At the r2SCAN level, Sr2AuN (R-3m) (remark: doubtful) shows a conduction-band effective mass of 0.24 m0.
According to LDA, TiAlN2 (P3m1) has a mean density of states in a window of roughly ±0.4 eV centred on EF of 0.482 states/eV per atom.
At the PBEsol level, substitutional La on the Y site (10-fold site) in Y2NiGe6 (Pm, No. 6) (1 of 8 replaced) shows a ΔE_sub of 0.20 eV.
At the r2SCAN0 level, K3Ni2F7 (I4/mmm, No. 139) (remark: not the ground state) shows a computed maximum gap around the Fermi energy of 7.431 eV, a computed energy gap between occupied and unoccupied states of 7.431 eV and a largest local magnetic moment (spin contribution) of 1.829 μB.
According to r2SCAN, FeCo2Ge2 (Pmma, No. 51) has a computed Eg of 0.00 eV.
At the r2SCAN level, neutral He in an interstitial position in Ge6TeSe5 (Cm, No. 8) (relative to the pure elements, supercell of 36 atoms) shows a defect formation enthalpy ΔHf of 1.04 eV.
According to r2SCAN, Ag5Al2 (110) (I4/mmm, No. 139) (4.3 Å thick) (remark: doubtful) has a mean density of states in a window of roughly ±0.2 eV centred on EF of 0.466 states/eV per atom.
At the SOGGA level, a neutral Te-on-Sn antisite defect (site 3 of 3) in Pb3CdSn3Te7 (P1, No. 1) (relative to the pure elements, supercell of 28 atoms) (remark: doubtful: it includes the strain energy of another functional's geometry) shows a defect formation enthalpy ΔHf of 1.17 eV.
According to r2SCAN, YTlSSe (11-20) (P63mc, No. 186) (8.0 Å thick) has a CBM depth below vacuum of 2.47 eV.
At the HSE06 level, a neutral Al-site vacancy (site 2 of 2) in AlB2N3 (Pm, No. 6) (48-site supercell) shows a computed energy gap between occupied and unoccupied states of 2.018 eV, a total spin moment per cell of 1 μB and a largest local magnetic moment (spin contribution) of 0.296 μB.
At the WC level, Ru2NiAl2 (110) (I4mm, No. 107) (8.3 Å thick) shows a mean density of states in a window of roughly ±0.2 eV centred on EF of 0.997 states/eV per atom.
At the LDA level, substitutional Pb on the Ga site in Rh3NiGa2 (P4/mmm, No. 123) (1 of 8 replaced) shows a mean density of states in a window of roughly ±0.4 eV centred on EF of 0.944 states/eV per atom, a near-EF spin polarization of -22.28 %, a total spin moment per cell of 3.714 μB and a largest local magnetic moment (spin contribution) of 0.599 μB.
According to PBEsol, chalcopyrite copper aluminium ditelluride has an elastic stiffness c44 of 34.29 GPa, a ν_VRH of 0.308, a longitudinal wave speed cL in a polycrystal of 4.149 km s⁻¹, a polycrystalline transverse sound velocity of 2.185 km s⁻¹ and a θD from elastic constants of 242.8 K. In the lab, it shows a Debye temperature of 303 K (chalcopyrite).
At the r2SCAN level, K2BaMnV2O8 (P-3m1, No. 164) shows a unit-cell edge length a of 5.691 Å and a length of lattice vector c of 7.353 Å. When it is measured, a = 5.734, c = 7.386 Å (293 K, diffraction).
At the LDA level, thallium gallium selenide (100) (I4/mcm, No. 140) (15.9 Å thick) shows a CBM depth below vacuum of 5.39 eV.
According to r2SCAN+SOC, a neutral Sc-on-Sr antisite defect (site 2 of 2) in Sr3ScTa2O9 (P-3m1, No. 164) (relative to the pure elements, supercell of 30 atoms) (remark: doubtful: it includes the strain energy of another functional's geometry) has a defect formation enthalpy ΔHf of 2.49 eV.